First-principles data

Within DFT-PBE, ScGaO3 [C2/m, No. 12] (remark: doubtful: it includes the strain energy of another functional's geometry) is found to have a formation energy of -2.69 eV atom⁻¹. Within DFT-PBEsol, ordered Al0.75Ga0.25P [P-43m, No. 215] (uniaxial strain ε = -1.5% along [001]) is found to have an energy difference ΔE with respect to the unstrained lattice of 1.215 meV per atom and a tension-positive uniaxial stress of -1.245 GPa. BiCrO3 (bismuth chromite) [R32, No. 155] (uniaxial strain ε = -1% along [0001]) was studied in PBE+U, where its net magnetization equals 0.60 μ_B/atom. Experiment gives unstrained BiCrO3 (C2/c) a saturation moment per atom of 0.01 μB (in a saturating field, approximate weak net moment of antiferromagnet, below 120 K). Cd2HgSSe2 [I-4m2] was studied in revPBE+D3(BJ), where its formation energy equals -0.46 eV atom⁻¹. CdIn2SnSb4 [Cm] was studied in DFT-PBEsol, where its unit-cell edge length a equals 15.25 angstrom, its lattice parameter b equals 4.609 angstrom, its cell length c equals 7.973 angstrom, its volumetric mass density equals 5.702 g/cm^3, its nearest-neighbor distance averaged over all atoms equals 2.802 angstrom and its conventional unit-cell parameter β equals 99.89 deg. Be3ZnTe4 [R3m, No. 160] was studied in DFT-PBEsol, where its calculated band gap equals 1.58 eV. rock-salt TiC [Fm-3m] (at 12 GPa) was studied in rSCAN, where its DOS within ~0.2 eV of EF equals 0.128 states/eV per atom. Within MACE-MPA-0 (machine-learned potential), Ti3Co2Ni2Si5 [Pmm2] is found to have a cell volume per atom of 14.1 Å^3/atom. Ag2GeO2 [C2/c, No. 15] was studied in MACE-MPA-0 (machine-learned potential), where its GH equals 15.99 GPa, its Young's modulus (Voigt–Reuss–Hill average) equals 43.43 GPa, its Poisson's ratio νH in the Hill approximation equals 0.358, its longitudinal wave velocity of the polycrystalline aggregate equals 3.333 km s⁻¹, its aggregate shear-wave velocity VS equals 1.568 km s⁻¹ and its Debye temperature derived from elastic moduli equals 207.0 K. A free-standing 2D crystal of CdCl2 (cadmium dichloride) was studied in DFT-HSE06, where its EA equals 3.35 eV. GeSiN2O [Cm, No. 8] (biaxial ε∥ = -2.25%, (100) plane) was studied in DFT-PBEsol, where its calculated minimum direct band gap equals 4.348 eV. InSc3O6 [Cm, No. 8] (biaxial ε∥ = +1.2%, (010) plane) was studied in PET-MAD-S 1.6 (machine-learned potential), where its cell volume per atom equals 12.5 Å^3/atom. LuGaO3 [P3m1] was studied in TASK, where its calculated minimum direct band gap equals 2.248 eV. Mo6Co4Ni2C [Fd-3m, No. 227] was studied in DFT-PBE, where its formation energy equals -0.06 eV atom⁻¹. Within DFT-PBE, GaAlO3 [Cm, No. 8] (biaxial ε∥ = +2.25%, (001) plane) (remark: doubtful: it includes the strain energy of another functional's geometry) is found to have an energy difference ΔE with respect to the unstrained lattice of 0.357 meV per atom. Within LDA (VWN), MnGaSe2Br [P2/m, No. 10] (remark: not the ground state) is found to have a DOS within ~0.2 eV of EF of 0.282 states/eV per atom, a spin polarization near the Fermi level of 18.40 % and a maximum spin magnetic moment on a single atom of 4.026 Bohr magnetons. Within GFN1-xTB (tight binding), 4H-elemental silicon is found to have a GH of 45.38 GPa, a Young's modulus (Voigt–Reuss–Hill average) of 115.2 GPa, an elastic stiffness constant C11 of 150.0 GPa, an elastic stiffness constant C12 of 56.09 GPa, an elastic stiffness constant C13 of 43.13 GPa and an elastic stiffness constant C33 of 166.1 GPa. Experiment gives Si (Fd-3m) a shear modulus of 66.5 GPa and a Young's modulus of 160 GPa (roughly). Pb2ZrTiO6 (lead zirconate titanate 50/50) [Pmm2, No. 25] was studied in DFT-PBEsol, where its unit-cell edge length a equals 4.004 angstrom, its lattice parameter b equals 7.935 angstrom, its cell length c equals 4.262 angstrom, its volumetric mass density equals 7.965 g/cm^3, its nearest-neighbor distance averaged over all atoms equals 2.032 angstrom and its shortest O nearest-neighbour distance equals 1.765 angstrom. Ge4WSnO8 [P2/m] was studied in DFT-PBEsol, where its DOS within ~0.4 eV of EF equals 0.196 states/eV per atom. Within RPBE, SrNi2As2 [I4/mmm, No. 139] (biaxial ε∥ = +2%, (001) plane) is found to have a calculated band gap of 0.00 eV. As measured, unstrained SrNi2As2 (I4/mmm) has a band gap of 0 eV (a metal, no gap). Within PET-OMat-S (machine-learned potential), Ca2Fe2OS2F2 [I4/mmm, No. 139] is found to have an incompressibility of 72 GPa. Within DFT-PBE, Zn2Si2C3 [R3m] is found to have a calculated band gap of 0.00 eV. Within rev-vdW-DF2, Ni2PBr [P-6m2, No. 187] (lattice parameters set to Cu2PBr values) is found to have a net magnetization of 0.22 μ_B/atom. Within DFT-PBE, NdRuO3 [Pm-3m, No. 221] is found to have a DOS within ~0.2 eV of EF of 1.817 states/eV per atom, a spin polarization near the Fermi level of 46.51 % and a maximum spin magnetic moment on a single atom of 3.178 Bohr magnetons. In4GaAlN6 [Cm] (-2% uniaxial strain along [001]) was studied in HSE06@PBE, where its calculated band gap equals 1.43 eV. ordered Mg0.5Zn0.5O [P-4m2, No. 115] (shear strain of +1.5% between the [100] and [001] directions) was studied in GW (G0W0 from PBE), where its calculated band gap equals 3.58 eV. Experiment gives Mg0.5Zn0.5O (alloy, P63mc) a band gap of 4.5 eV (film). CdSbS2Br [C2/m, No. 12] was studied in DFT-r2SCAN, where its shortest S nearest-neighbour distance equals 2.480 angstrom and its d_max from S to its first coordination shell equals 3.000 angstrom. Sr2Ni2O5 [Pbam, No. 55] was studied in PBE+U, where its cell volume per atom equals 12.9 Å^3/atom. Within DFT-PBEsol, MgZn5O6 [C222] (-3% uniaxial strain along [001]) is found to have a cell volume per atom of 11.8 Å^3/atom. Within MACE-MPA-0 (machine-learned potential), PdNi3 [C2/m, No. 12] is found to have a formation energy of 0.03 eV atom⁻¹. Within GW (G0W0 from LDA), stishovite (silicon(IV) oxide) [P4_2/mnm, No. 136] (shear strain of +4.5% between the [001] and [110] directions) is found to have a calculated minimum direct band gap of 8.209 eV. Experiment gives unstrained SiO2 (P42/mnm) an optical gap of 8.75 eV (single crystal, 290 K, optical absorption threshold). Zn3S2Se [I-4m2] (-1% biaxial strain in the (001) plane) was studied in DFT-PBEsol, where its cell volume per atom equals 20.0 Å^3/atom.